## Np [Im-3m, No. 229]
PBEsol+SOC results
density of electronic states g(E) within roughly 0.2 eV on either side of the Fermi level: 3.473 states/eV per atom
average Fermi velocity: 2.548 10⁵ m/s

## Hf6ZrTiN2 [P4/mmm]
HSE results
heat of formation: -0.7 eV per atom

## TaMo4Se10 [P1, No. 1], at 4.5 GPa
HSE06+D3(BJ) results
calculated E_gap: 0.0 eV

## ordered Mg0.25Hg0.75S0.5Se0.5 [R3m, No. 160]
GGA-PBEsol results
elastic stiffness c44: 13.06 GPa
Poisson's ratio (Voigt–Reuss–Hill average): 0.373
isotropic aggregate V_P: 3.332 km s⁻¹
transverse elastic wave velocity in the polycrystal: 1.500 km s⁻¹
Debye temperature from elastic constants: 169.0 K

## CBr4 [Fdd2, No. 43]
r2SCAN+D3(BJ) results
cell volume per atom: 31 Å^3/atom
expt.: CBr4 (C2/c): volume 31.88 Å³/atom (diffraction)

## CoNi12Li3 [P4/mmm]
r²SCAN results
cell volume per atom: 11 Å^3/atom

## MgWS4 [P2/c, No. 13]
r²SCAN results
cell volume per atom: 20 Å^3/atom

## Au3Al [I4/mcm, No. 140]
GGA-PBEsol results
heat of formation: -0.2 eV per atom

## BeGePSb [Cc, No. 9]
r²SCAN results
average of the 4 shortest interatomic distances from the Ge site: 2.491 angstrom

## PbSnS3 [Pm-3m, No. 221], at 12 GPa
SevenNet-0 (machine-learned potential) results
bulk modulus B: 104 GPa

## fluorite-type SnO2 [Fm-3m]
rSCAN results
remark: doubtful: it includes the strain energy of another functional's geometry
heat of formation: -1.6 eV per atom
expt.: SnO2 (tetragonal, P42/mnm): formation enthalpy -580.7 kJ/mol (298 K)

## CrCo [Pnma, No. 62]
r²SCAN results
calculated E_gap: 0.0 eV

## PbMn2Cl6 [P-31m]
GGA-PBEsol results
m_e*: 1.22 m₀

## tetragonal CaTiO3 [I4/mcm], +1.5% uniaxial strain along [110], other dimensions held
rigid-ion Morse (force field) results
strain energy: 2.112 meV/atom
tension-positive uniaxial stress: 3.913 GPa

## Y2AgZn4Ga3 [P-4m2, No. 115]
r²SCAN results
calculated E_gap: 0.0 eV

## C40 CrSi2, +1% uniaxial strain along [0001]
SevenNet-l3i5 (machine-learned potential) results
cell volume per atom: 12 Å^3/atom
expt.: unstrained CrSi2 (P6422): volume 12.02 Å³/atom (diffraction)

## KBaHgSb [P-43m, No. 215]
MS2 results
remark: doubtful: it includes the strain energy of another functional's geometry
heat of formation: -0.6 eV per atom

## Ac2HfN2Se2 [I4/mmm, No. 139]
GGA-PBEsol results
heat of formation: -1.9 eV per atom

## VCu5 [Cmmm, No. 65]
GGA-PBEsol results
magnetic moment: 0.4 μB per atom

## C24H12B2N4S4 [P-1, No. 2], at 1 GPa
DD-r2SCANH results
remark: doubtful: the k-mesh, or the interpolation on it, may be too coarse
calculated E_gap: 1.4 eV

## ordered CuInS0.5Se1.5 [P1, No. 1]
PET-OMat-S+D3(BJ) (machine-learned potential) results
bulk modulus B: 63 GPa

## La2PtSb2 [P63/mmc]
SevenNet-l3i5 (machine-learned potential) results
lowest optical-branch frequency at the BZ center (negative for an imaginary mode): -41.89 cm-1

## C4H4O2 [P21, No. 4], +2% biaxial strain in the (001) plane
HSE06+D3 results
lattice parameter a: 3.934 angstrom
unit-cell edge length b: 7.206 angstrom
unit-cell parameter c: 7.487 angstrom
density ρ: 1.342 g/cc
average nearest-neighbor distance ⟨d_NN⟩: 1.124 angstrom
shortest C–neighbor distance in the first coordination shell: 1.091 angstrom
expt.: C4H4O2 (P21): a = 3.942, b = 7.11, c = 7.878 Å (single crystal, 298 K, single-crystal X-ray diffraction, on the paper's own axes)

## FeSi5 [I4/mcm, No. 140], -3% biaxial strain in the (001) plane
MS-PBEl results
density of electronic states g(E) within roughly 0.4 eV on either side of the Fermi level: 0.482 states/eV per atom
strain energy: 25.83 meV/atom
⟨σ_∥⟩ (tension positive): -10.98 GPa

## Au6In5Bi [R32]
r²SCAN results
lattice parameter a: 7.545 angstrom
unit-cell parameter c: 16.73 angstrom
density ρ: 11.87 g/cc
average nearest-neighbor distance ⟨d_NN⟩: 2.804 angstrom
shortest Bi–neighbor distance in the first coordination shell: 2.977 angstrom
longest Bi bond length in the first coordination shell: 2.977 angstrom

## Pb2CdBr6 [P-31m, No. 162], -1% uniaxial strain along [11-20]
r2SCAN+rVV10 results
strain energy: 0.309 meV/atom
tension-positive uniaxial stress: -0.252 GPa

## FeCoNi6 [Pmm2, No. 25]
GGA-PBEsol results
remark: doubtful
magnetic moment: 1.0 μB per atom

## KLaO2 [P63/mmc, No. 194], on the lattice of KYO2
r²SCAN results
remark: doubtful
hole conductivity effective mass (directional harmonic mean): 1.436 m₀

## Ta2Pd4Ag3 [C2/m, No. 12]
GGA-PBEsol results
average of the 12 shortest interatomic distances from the Ag site: 2.809 angstrom

## ordered RbCd0.5Zn0.5F3 [Fm-3m, No. 225]
AM05 results
bulk modulus B: 66 GPa

## K2MnGeF6 [R-3], +2% biaxial strain in the (0001) plane, other dimensions held
HSE results
calculated E_gap: 4.2 eV

## PdAu3Sb6 [P3m1, No. 156]
MACE-MPA-0 (machine-learned potential) results
lowest optical-branch frequency at the BZ center (negative for an imaginary mode): 12.41 cm-1